First-principles data

| crystal | space group | system | functional | remark | result | lab value |
|---|---|---|---|---|---|---|
| LiRhSnTi | #216 | - | r²SCAN | - | K0 139 GPa | - |
| GdCo2Ge2 | I4/mmm | - | TM | - | magnetic moment per atom 0.00 μ_B/atom | - |
| S7SeSn3Ti | #160 | - | WC | - | CBM effective mass 0.65 m0 | - |
| Br6K2Ta | #225 | - | WC | - | average DOS within approximately ±0.2 eV of the Fermi level 0.840 states/eV per atom; Hill-averaged shear modulus GH 8.37 GPa; modulus of elasticity (Hill average) 21.48 GPa; C11 23.89 GPa; C12 12.83 GPa; C44 11.05 GPa | - |
| Al3Ga5S3Se5 | #156 | - | rev-vdW-DF2 | - | enthalpy of formation -0.70 eV per atom | - |
| InAlPAs | P3m1 | - | HSE | doubtful: it includes the strain energy of another functional's geometry | enthalpy of formation -0.46 eV per atom | - |
| Ti2TaNbCo4Al4 | Cm | - | r²SCAN | - | enthalpy of formation -0.28 eV per atom | - |
| CrMn2O6Zn | #146 | - | TM | doubtful: it includes the strain energy of another functional's geometry | enthalpy of formation -1.81 eV per atom | - |
| MoO12Re3 | #47 | - | r²SCAN | - | density ρ 6.553 g cm⁻³; nearest-neighbor distance averaged over all atoms 1.874 angstrom; unit-cell edge length a 3.768 angstrom; b 5.335 angstrom; c lattice constant 10.67 angstrom; mean Re-site bond distance (CN = 6) 1.880 angstrom | - |
| AlFe6GaSi4 | #191 | - | PET-OMat-S (machine-learned potential) | - | C44 78.53 GPa; Hill-averaged Poisson ratio 0.257; longitudinal acoustic velocity (polycrystalline average) 7.410 km s⁻¹; transverse sound velocity vt of the polycrystalline aggregate 4.238 km s⁻¹; θD from the mean sound velocity 589.0 K | - |
| AlMgNbRu | #216 | - | GGA-PBEsol | - | Hill-averaged shear modulus GH 71.98 GPa; modulus of elasticity (Hill average) 188.6 GPa; C11 217.3 GPa; C12 139.2 GPa; C44 108.3 GPa | - |
| Al2Rh5U | #139 | - | MACE-MPA-0 (machine-learned potential) | - | lowest Γ-point phonon frequency excluding acoustic modes (imaginary reported as negative) 77.74 cm-1 | - |
| CS2 | P42/mnm | - | MGGAC | - | computed bandgap 3.46 eV | - |
| BiLa4S7 | #115 | under 2 GPa | HSE | - | computed bandgap 0.00 eV | - |
| AgMgPS2O2 | C2 | - | MACE-MPA-0 (machine-learned potential) | - | V/N 19.3 A^3/atom | - |
| NbS6Se4Sn4 | #156 | - | PBEsol+DMFT | - | computed bandgap 0.00 eV | - |
| CaCu2Si2 | #139 | under 16 GPa | GGA-PBEsol | - | V/N 14.0 A^3/atom | CaCu2Si2 (I4/mmm) at ambient pressure: volume 16.32 Å³/atom (diffraction) |
| FeNb4Ta3 | #123 | collinear AFM, moments changing sign from one (110) plane to the next | mBEEF | doubtful: it includes the strain energy of another functional's geometry | energy relative to the ferromagnetically initialized state 121.3 meV per Fe atom | - |
| O6PtSiSr2 | #87 | - | HSE | - | computed Eg (direct) 1.960 eV | - |
| AsSb2Te4 | #166 | - | r2SCAN+rVV10 | - | lowest Γ-point phonon frequency excluding acoustic modes (imaginary reported as negative) 37.74 cm-1 | - |
| C6H2Cl2O4 | #14 | ε_biax = +2% in the (001) plane, all other strains zero | HSE06+D3 | - | nearest-neighbor distance averaged over all atoms 1.255 angstrom; shortest C nearest-neighbour distance 1.225 angstrom; maximum first-shell C–neighbour separation r_max 1.506 angstrom | - |
| AuC3ClF5N | #11 | - | r2SCAN+D3(BJ) | - | V/N 15.8 A^3/atom | - |
| Be2Zn2STe3 | R3m | +3.38% shear strain between [11-20] and [0001] | revM11 | - | computed Eg (direct) 6.821 eV | - |
| Ge2SnTe4 | #12 | -0.8% (001) biaxial strain | LDA | - | computed bandgap 0.00 eV | - |